DFT results

| Compound | Symmetry | Case | Functional | Remark | Result | experimental value |
|---|---|---|---|---|---|---|
| Ni3Ga | Fm-3m | - | GGA-PBEsol | - | cell volume per atom 11 Å^3/atom | - |
| ordered Mg₀.₅Cd₀.₅S | P4/mmm | at 6 GPa | SCAN | - | cell volume per atom 18 Å^3/atom | - |
| AgH4C2N3S2 | P21/c | - | LDA | - | conduction-band effective mass 3.30 m_0 | - |
| O2 Pb1 S2 Sr1 Zn2 | P3m1 | uniaxial strain ∥ [112̄0]: +2.4%, transverse dimensions constant | HSE06 | - | calculated lowest direct bandgap 3.309 eV; median optical transition energy 6.943 eV | - |
| Co2 Mg1 | Fd3̄m | parallel spins | LDA | - | DOS near EF (about ±0.2 eV) 1.275 states/eV per atom; degree of spin polarisation around EF -63.87 %; max. atomic spin moment ms 1.445 Bohr magnetons | - |
| KSnAs | P63mc | on the lattice of KSnSb | rSCAN | - | orientationally averaged effective hole mass (harmonic average) 0.377 m_0 | - |
| Au1 S2 Sc1 | R3̄m | - | GGA-PBEsol | doubtful | orientationally averaged effective hole mass (harmonic average) 0.482 m_0 | - |
| AlSe2 | P1 | - | r²SCAN+D3(BJ) | - | formation energy from the elements -0.7 eV atom⁻¹ | - |
| Kr | Fm-3m | +1% biaxial strain in the (111) plane | HSE06+BSE | - | exciton binding energy (lowest direct state) 2.033 eV; EX (lowest bright state) 6.601 eV; RI at 589 nm (incl. excitons) 1.474 | unstrained Kr (solid, Fm-3m): exciton binding energy 1.5 eV (Frenkel exciton, gap minus lowest exciton energy), refractive index 1.346 (at 546.1 nm, solid at the triple point) |
| Ge2 Ir1 Ta2 | P4/mbm | - | rSCAN | doubtful: it includes the strain energy of another functional's geometry | formation energy from the elements -0.2 eV atom⁻¹ | - |
| Gd2 Ni1 Zn3 | Pmm2 | +0.75% axial strain in the [010] direction | GGA-PBEsol | - | a-axis lattice constant 3.460 Å; unit cell dimension b 4.375 Å; c-axis length 7.491 Å; ρ_calc 8.337 g cm⁻³; average nearest-neighbor distance 2.636 Å; minimum first-shell distance around Ni 2.495 Å | - |
| Nb6V | R-3 | +1.5% biaxial strain in the (0001) plane | GFN1-xTB (tight binding) | - | cell volume per atom 18 Å^3/atom | - |
| C1 Mo1 | F4̄3m | - | r²SCAN | - | polycrystalline longitudinal sound velocity 6.532 km s⁻¹; polycrystalline shear wave velocity 2.296 km s⁻¹; θD from the mean sound velocity 332.3 K | C1 Mo1 (phase not stated): Debye temperature 620 K |
| C26H10F4S4 | P21/c | at 1.5 GPa | PET-MAD-S 1.6+D3(BJ) (machine-learned potential) | - | cell volume per atom 10 Å^3/atom | C26H10F4S4 (P21/c) at ambient pressure: volume 11.46 Å³/atom (113 K, diffraction) |
| LaRhH6 | R-3m | - | r²SCAN+SOC | - | calculated band gap Eg 2.2 eV | - |
| Cr1 Mo5 | C2/m | - | rVV10 | doubtful: it includes the strain energy of another functional's geometry | formation energy from the elements 0.1 eV atom⁻¹ | - |
| C₇H₄BrNSe | P2₁ | - | r²SCAN+D3(BJ)-ATM | - | cell volume per atom 13 Å^3/atom | - |
| Ca3 Cu1 N2 O1 | P4/mmm | +1% axial strain in the [001] direction | r²SCAN | - | mean strain normal to the load axis -0.223 % | - |
| La3 Mg3 Ni1 Pt2 | P6̄2m | - | r²SCAN | - | cell volume per atom 23 Å^3/atom | - |
| Al1 Ca1 Ir1 Ti1 | P4/nmm | (110) plane strained biaxially by -0.5% | GGA-PBEsol | - | cell volume per atom 17 Å^3/atom | - |
| Fe3 Pt1 Zr8 | C222 | - | r²SCAN | - | formation energy from the elements -0.2 eV atom⁻¹ | - |
| Ca1 Pb1 Sn2 Te4 | P2/m | - | HSE06 | - | cell volume per atom 33 Å^3/atom | - |
| Pd7 V1 | Fm3̄m | - | MACE-MPA-0 (machine-learned potential) | - | lowest ω_opt(Γ) (< 0 if imaginary) 39.45 1/cm | - |
| Ru2B3 | P63/mmc | - | GGA-PBEsol | - | DOS near EF (about ±0.2 eV) 0.189 states/eV per atom | - |
| As2 Ga2 In1 N1 | Imm2 | - | MACE-MPA-0 (machine-learned potential) | - | θD from the mean sound velocity 271.5 K | - |
| Al1 Fe1 Ru1 Ta1 | F4̄3m | - | GGA-PBEsol | without LO-TO splitting | highest Γ-point phonon frequency 322 1/cm | - |
| IrNi6AgAl8 | Cmmm | - | GGA-PBEsol | - | calculated band gap Eg 0.0 eV | - |
| Cl6 Ni1 Sr1 | R3̄ | - | GGA-PBEsol | - | lowest ω_opt(Γ) (< 0 if imaginary) 67.94 1/cm | - |
| Co1 Ni1 | P3̄m1 | - | LDA | - | magnetic moment per atom 1.1 μB/atom | Co1 Ni1 (alloy, Fm-3m): saturation moment per atom 1.235 μB (magnetic induction) |
| C6H8Cl2N2Ni | P2/c | at 4.5 GPa | B3LYP | - | calculated band gap Eg 3.6 eV | - |
| Al2 Co3 Ti1 | P4/mmm | - | BLYP | - | magnetic moment per atom 0.1 μB/atom | - |
| B1 Ga3 P4 | P4̄m2 | P4̄m2 atomic arrangement | r²SCAN | - | calculated band gap Eg 0.9 eV | - |